First-principles data

With HSE06 hybrid DFT, we obtain for TlPN<sub>2</sub> (#122) a computed E<sub>g</sub>^dir of 2.54 eV and a computed electronic band gap E<sub>g</sub> with SOC included of 1.75 eV.

Calculations on cubic antiperovskite Mg<sub>3</sub>AsN with r2SCAN meta-GGA yield an electronic contribution to the dielectric constant of 8.57.

Calculations on SrCd<sub>4</sub> (#74) with r2SCAN meta-GGA yield a width of the energy window where the principal components of Re ε differ in sign of 0.00 eV, a CIELAB chroma C*<sub>ab</sub> of 2, a L* of 91, an a* value of 0.00, a CIE 1976 colour parameter b* of 2 and a minimum ħω_p over polarizations of 5.25 eV.

With r2SCAN+rVV10, we obtain for Tl2HgBr4 (Pbam) a static k value of 19.1.

Calculations on LiSr2AgAs2 (P-6m2) with r2SCAN+rVV10 yield an electron effective mass for density of states calculations of 0.098 m_e, a smallest principal value of the conduction-band effective mass tensor of 0.07 m_e, a heaviest principal electron mass of 0.286 m_e, an energy separation to the next conduction band at the CBM of 0.81 eV, a hole density-of-states effective mass of 0.486 m_e and a hole effective mass in the lightest direction of 0.178 m_e.

With r2SCAN meta-GGA, we obtain for NiPdCu2 (Fm-3m) an enthalpy of formation of 0.04 eV/atom.

Calculations on Pd<sub>5</sub>IrTe<sub>4</sub> (#5) with r2SCAN+rVV10 yield a volume per atom of 20.9 Å^3/atom.

With r2SCAN meta-GGA, we obtain for Sc<sub>2</sub>TcPt (#123) (remark: the magnetic order is undecided) a magnetic moment of 0.08 μB/atom.

With r2SCAN meta-GGA, we obtain for ZrAsSe (#129) a density ρ of 6.83 g/cm³, an energy relative to competing phases of 89 meV atom⁻¹, an energy of cohesion of 4.89 eV/atom and an electronic DOS g(E<sub>F</sub>) of 0.36 per eV per atom.

With r2SCAN meta-GGA, we obtain for SrCu<sub>2</sub>O<sub>3</sub> (#47) a minimum ħω_p over polarizations of 0.36 eV, a solar absorptance of a flat surface of 53 %, a plasmonic figure of merit −ε′/ε″ at 633 nm of 0.24, a reflectance at 633 nm of 38 % and a daylight transmittance at a film thickness of 10 nm of 86 %.

With PBEsol with the coupling to phonons, we obtain for ScNi<sub>2</sub>Si<sub>2</sub> (#139) a γ of 10.92 mJ/(mol K²).

Calculations on MgAl<sub>2</sub>Si<sub>2</sub> (#164) with anisotropic Eliashberg theory in PBEsol yield a superconducting transition temperature from anisotropic Eliashberg theory of 0.3 K.

With the Bethe-Salpeter equation (on r2SCAN's bands), we obtain for KSrGeF7 (#5) (gap: G0W0) a lowest singlet exciton binding energy from the Bethe–Salpeter equation of 1.742 eV, a first bright exciton energy above S<sub>1</sub> of 363 meV, an offset above S<sub>1</sub> of the lowest singlet exciton that is not optically dark of 60 meV, a total oscillator strength of the first bright excitonic transition of 0.13 per nm³, an oscillator strength of the first bright exciton along its strongest polarization direction of 0.4 per nm³ and an exciton singlet–triplet splitting of 278.3 meV.

With r2SCAN meta-GGA, we obtain for KCu<sub>3</sub>Se<sub>2</sub> (#164) a magnetic moment of 0.00 μB/atom.

With a learned potential, Reuss's bound at 300 K, on a structure that the potential relaxed and DFT didn't, we obtain for Ti3W2Ga3H (P63/mcm) a Reuss bulk modulus at 300 K from a machine-learning interatomic potential of 163.7 GPa.

With r2SCAN, Reuss's bound at 300 K, we obtain for half-Heusler ZrCoSb a B<sub>R</sub> (300 K, r2SCAN) of 142 GPa. Experiment gives it a bulk modulus of 135 GPa.

Calculations on Tl2S (P-3m1) with HSE06+D3 yield a magnetic moment of 0.00 μB/atom.

Calculations on beryllium carbonate (#1) with r2SCAN+rVV10 yield a magnetic moment of 0.00 μB/atom.

With r2SCAN+rVV10, we obtain for SiB<sub>2</sub>O<sub>5</sub> (#155) an enthalpy of formation of -2.70 eV/atom.

With r2SCAN meta-GGA, we obtain for ScBeC (#187) a volume per atom of 10.2 Å^3/atom.

Calculations on IrPt<sub>2</sub>B<sub>3</sub> (#194) with r2SCAN meta-GGA yield an enthalpy of formation of -0.01 eV/atom.

Calculations on NaLiCrO<sub>4</sub> (#74) with r2SCAN meta-GGA yield a magnetic moment of 0.00 μB/atom.

With rev-vdW-DF2, we obtain for CaBi<sub>2</sub>Br<sub>2</sub> (#166) a magnetic moment of 0.00 μB/atom.

Calculations on NaSi<sub>2</sub>BO<sub>6</sub> (#1) with r2SCAN meta-GGA yield a static k value of 5.0.

Calculations on wurtz-stannite AgCd<sub>2</sub>GaSe<sub>4</sub> with HSE06+D3 yield a computed band gap of 1.60 eV. Experimentally, it has a band gap of 1.7 eV (293 K, optical absorption edge).

Calculations on RaBaN<sub>2</sub>H<sub>2</sub> (#99) with r2SCAN meta-GGA yield a volume per atom of 18.3 Å^3/atom.

With r2SCAN+rVV10, averaged at 300 K, we obtain for Mg<sub>2</sub>AsI (#166) an average effective mass of holes of 1.306 m_e.

Calculations on BaIn4Te (Cmcm) with r2SCAN+rVV10 yield a density ρ of 6.36 g/cm³, an energy of cohesion of 3.21 eV/atom and an electronic DOS g(E<sub>F</sub>) of 0.31 per eV per atom.

With r2SCAN meta-GGA, we obtain for IrAl<sub>2</sub>Si (#194) a volume per atom of 14.9 Å^3/atom.

Calculations on LiNbO3-type LiOsO3 (R3c) with GGA-PBEsol yield a magnetic moment of 0.00 μB/atom.

With GGA-PBEsol, we obtain for CuS (Amm2) a magnetic moment of 0.00 μB/atom.

With r2SCAN+D4, we obtain for Ti<sub>2</sub>O<sub>3</sub>(C<sub>2</sub>O<sub>4</sub>) (#12) a computed band gap of 2.54 eV.